Simulation summary

Within PBE0@PBE, BaPbHf2O6 [P4/mmm] (-2% biaxial strain in the (001) plane) is found to have a theoretical E_gap of 5.55 eV. LiCoF4 [P21/c] (+2% uniaxial strain along [010]) was studied in DFT (PBE), where its theoretical E_gap equals 0.37 eV. trigonal MgZnO2 [No. 156] was studied in r2SCAN meta-GGA, where its theoretical E_gap equals 2.29 eV. Measurements on MgZnO2 (alloy, P63mc) find a band gap of 4.5 eV (film). Mg2ZnO3 [C2/m] (-3% biaxial strain in the (001) plane) was studied in PBE+D3(BJ), where its theoretical E_gap equals 2.91 eV. Within DFT (PBEsol), rhombohedral Li2NbBiO6 [No. 146] (60% unlike-species pairs, R3 ordering) is found to have a theoretical E_gap of 1.68 eV. Within DFT (PBE), monoclinic PdPtSi2 [No. 11] (uniaxial strain ∥ [010]: -1.5%) is found to have a theoretical E_gap of 0.00 eV. monoclinic SnHfSiO6 [No. 3] ((001) biaxial strain, ε = -2%) was studied in HSE06@PBE, where its theoretical E_gap equals 5.19 eV. B1 PbSe was studied in DFT (PBE), where its theoretical E_gap equals 0.43 eV. Experimentally, PbSe (Fm-3m) has a band gap of 0.28 eV (300 K, direct). Within LAK, Tl3VSe4 [I-43m] (-4.5% biaxial strain in the (001) plane, other dimensions held) is found to have a theoretical E_gap of 1.47 eV. orthorhombic Hf2ZrTiO8 [No. 25] (P = 1.5 GPa) was studied in DFT-LDA, where its theoretical E_gap equals 2.66 eV. tetragonal Ba2SnTiO6 [No. 99] (sheared by +3% between the [001] and [100] axes) was studied in HSE03, where its theoretical E_gap equals 3.78 eV. A 2D sheet of WVSSe3 (constrained to the WMoSSe3 lattice) was studied in DFT (PBE), where its theoretical E_gap equals 0.00 eV. orthorhombic CuInSnO4 [No. 26] (P = 10 GPa) was studied in DFT (PBE), where its theoretical E_gap equals 0.00 eV. Within r2SCAN+D3(BJ), orthorhombic AlB3N2P2 [No. 25] is found to have a theoretical E_gap of 0.30 eV. Within HSE06@PBE, monoclinic In4S5Se [No. 5] (uniaxial strain ∥ [100]: +0.5%) (remark: doubtful: the step to a band edge, which was taken from another method's bands, may not hold here) is found to have a theoretical E_gap of 1.30 eV. tetragonal Mg5S4Se [No. 119] was studied in DFT (PBEsol), where its theoretical E_gap equals 2.85 eV. trigonal SnSi4C5 [No. 156] ((0001) biaxial strain, ε = +0.75%) was studied in DFT (PBE), where its theoretical E_gap equals 0.96 eV. Within DFT (PBEsol), trigonal CoFe [No. 164] (remark: doubtful) is found to have a theoretical E_gap of 0.00 eV. Measurements on CoFe (phase not stated) find a band gap of 0 eV (metallic, no gap). Within HSE06@PBE, ringwoodite (Mg2SiO4) (uniaxial strain ∥ [001]: +2%) is found to have a theoretical E_gap of 6.79 eV. In the lab, unstrained Mg2SiO4 (forsterite, olivine, Pnma) shows a band gap of 8.8 eV (approximate). Within GW (G0W0 from PBE), WMoS3Se [P3m1] (-1.5% biaxial strain in the (0001) plane) is found to have a theoretical E_gap of 1.25 eV. ZnSe [P4/nmm] (+3% biaxial strain in the (001) plane, other dimensions held) was studied in PBEsol+D3(BJ)-ATM, where its theoretical E_gap equals 1.22 eV. In the lab, ZnSe (F-43m) shows a band gap of 2.7 eV (p-type). Ca5ZnO6 [P-6m2] (+3% biaxial strain in the (0001) plane, other dimensions held) was studied in HSE06@PBE, where its theoretical E_gap equals 3.58 eV. Within DFT (PBE), tetragonal Ba2AlTaO6 [No. 123] (constrained to the Sr2AlTaO6 lattice) is found to have a theoretical E_gap of 0.79 eV. PbHgSe2 [R3m] (on the lattice of PbHgTe2) was studied in GW (G0W0 from PBE) (remark: doubtful: the gap is so narrow that the bands may be crossed or inverted), where its theoretical E_gap equals 0.14 eV. orthorhombic Pb2TiSnO6 [No. 25] was studied in HSE06 hybrid DFT, where its theoretical E_gap equals 3.40 eV. zinc-blende GaSb [F-43m] (-0.8% uniaxial strain along [001]) was studied in r2SCAN meta-GGA, where its theoretical E_gap equals 0.36 eV. Experimentally, unstrained GaSb (zincblende, F-43m) has a band gap of 0.81 eV (4 K). rhombohedral Sc2O3 [No. 160] (uniaxial strain ∥ [1-100]: +0.5%) was studied in DFT (PBEsol), where its theoretical E_gap equals 2.93 eV. When unstrained Sc2O3 (Ia-3) is measured, the band gap is 6.3 eV. tetragonal WSe3 [No. 130] (-3% biaxial strain parallel to (001), zero out-of-plane strain) was studied in rev-vdW-DF2 (remark: doubtful: the gap is so narrow that the bands may be crossed or inverted), where its theoretical E_gap equals 0.10 eV. theta-Al2O3 [No. 12] ((001) biaxial strain, ε = -4.5%) was studied in GW (G0W0 from PBE), where its theoretical E_gap equals 7.66 eV. As measured, unstrained Al2O3 (θ, C2/m) has a band gap of 7.4 eV. Within WC, cubic VFeSb [No. 216] is found to have a theoretical E_gap of 0.33 eV. wurtzite BN (+2% uniaxial deformation along [1-100], cell otherwise fixed) was studied in GFN1-xTB (tight binding), where its theoretical E_gap equals 9.15 eV. Experiment gives unstrained BN (hexagonal, P63/mmc) a band gap of 6.4 eV (approximate). Nb2Ti2Se5Te3 [Pm] was studied in DFT-LDA, where its theoretical E_gap equals 0.00 eV.